As measured, Cu2SiS3 (Cc) has a band gap of 2.56 eV (powder).
Q: What does r2SCAN+rVV10 give for monoclinic Cu₂SiS₃?
A: The computed maximum bandgap in the neighbourhood of the Fermi energy is 1.650 eV and the computed energy gap between occupied and unoccupied states is 1.650 eV.

Task: estimate the HSE result for a (001)-oriented surface of MgIn₈ in I4/mmm (4.9 Å thick) (remark: doubtful).
Answer: work function Φ 4.20 eV